Calculations on Yb2Ni12P7 (P-6, hexagonal) with DFT (LDA) yield a longitudinal speed of sound of 5.93 km/s, a transverse speed of sound of 2.95 km/s and a Debye temperature of 435 K. Calculations on SmCrO3 (Pnma) with B3LYP (remark: in its own antiferromagnetic order; 4f moments left out) yield a net magnetic moment of 0.00 μB/atom. Calculations on CrB-type yttrium monosilicide with DFT (PBE) yield a lattice constant a of 4.280 Å, a lattice constant b of 10.563 Å and a lattice constant c of 3.839 Å. Experiment gives YSi (Cmcm) a = 4.251, b = 10.526, c = 3.826 Å (on the paper's own axes). Calculations on K2EuSiSe5 (P21/c, monoclinic) with HSEsol yield a calculated least direct gap of 2.13 eV. In experiments on it, the band gap is 2.0 eV (monoclinic).